Simulation summary

Cs2PdCl6 (Fm-3m)
functional: HSEsol
calculated minimum direct band gap: 2.603 eV

Fe$_2$Ir$_2$O$_7$ (Fd$\bar{3}$m)
functional: PBE+U
max. atomic spin moment m$_s$: 4.210 μB

β-pyrochlore CsOs$_2$O$_6$
functional: PBE
V/N: 15.1 Å^3/atom

TiC2O6 (C222)
functional: r2SCAN
conduction-band effective mass: 2.04 m0

Ag$_2$CuIn$_3$Sn$_2$ (Pm)
functional: LDA
V/N: 21.0 Å^3/atom

PbBi$_2$S$_2$Te$_2$ (R$\bar{3}$m)
functional: LDA (VWN)
calculated bandgap: 0.25 eV

2H-tungsten diselenide (P6$_3$/mmc), -0.8% axial strain in the [1$\bar{1}$00] direction
functional: MACE-MPA-0+D3(BJ) (machine-learned potential)
softest optical mode frequency at q = 0 (negative if unstable): 22.84 cm-1

SnSiO$_4$ (P2$_1$)
functional: LAK
remark: doubtful: it includes the strain energy of another functional's geometry
E$_f$: -2.32 eV atom⁻¹

Cd2AsCl (P3m1), +2% uniaxial strain along [0001], other dimensions held
functional: PW91
softest optical mode frequency at q = 0 (negative if unstable): 34.86 cm-1

ZrTi$_3$Si$_3$Ge (Pm), under biaxial strain of +1.2% in the (001) plane
functional: PBEsol
DOS near E$_F$ (about ±0.2 eV): 0.296 states/eV per atom
strain energy: 3.583 meV/atom
mean in-plane stress (negative in compression): 3.168 GPa

Ga2CS (P3m1)
functional: LDA
conduction-band effective mass: 0.36 m0

ScTaCl8 (P2)
functional: PBE+D3(BJ)
V/N: 26.3 Å^3/atom

Ga2SeS (P63mc)
functional: r2SCAN
calculated bandgap: 1.57 eV

Ge$_5$Si (P3m1), under an applied pressure of 1 GPa
functional: PBE
softest optical mode frequency at q = 0 (negative if unstable): 55.79 cm-1

wurtzite indium arsenide (P6$_3$mc)
functional: PBEsol
remark: without LO-TO splitting
highest Γ-point phonon frequency: 211 cm-1
lab value: InAs (P63mc): highest zone-centre phonon = 217.2 cm⁻¹ (nanostructure, 78 K, Raman scattering)

Mn$_9$Zn$_3$O$_{16}$ (C2)
functional: PBE+U
total magnetic moment per atom: 0.18 μB/atom

LiTl$_2$Bi$_3$Se$_6$ (C2/m), under biaxial strain of +0.75% in the (010) plane
functional: PET-OMat-S (machine-learned potential)
V/N: 29.2 Å^3/atom

Ni$_3$TeP$_3$Cl$_3$ (R3)
functional: PBE+D3(BJ)
V/N: 19.6 Å^3/atom

Cd$_2$ZnSe$_3$ (P3m1)
functional: r2SCAN
calculated bandgap: 1.11 eV
lab value: Cd2ZnSe3 (alloy, P63mc): band gap = 1.99 eV (295 K, photoluminescence)

MoTiN2 (P-6m2), on the lattice of ZrTiN2
functional: r2SCAN
avg. NN distance r$_{NN}$: 2.209 Å
avg. NN distance at the Mo site (6 neighbors): 2.204 Å

Si$_7$C$_6$Ge (Imm2), +1.6% axial strain in the [001] direction
functional: PBE+D3(BJ)
DOS near E$_F$ (about ±0.4 eV): 0.076 states/eV per atom

WMo$_3$N$_4$ (P3m1), ordering with P3m1 symmetry, 6% of pairs unlike
functional: PBE
DOS near E$_F$ (about ±0.4 eV): 0.378 states/eV per atom

ScInAl$_2$O$_6$ (R3)
functional: PBEsol
calculated minimum direct band gap: 3.332 eV

ErSi2 (P6/mmm), +1% uniaxial strain along [0001]
functional: PBEsol
stress along the uniaxial loading direction (positive for tension): 0.430 GPa